First-principles data

Q: What does r2SCAN give for VRh (space group P4/mmm)?
A: The a-axis lattice constant is 2.715 Å and the lattice parameter c is 3.635 Å.
In experiments on it, a = 2.749, c = 3.595 Å (diffraction).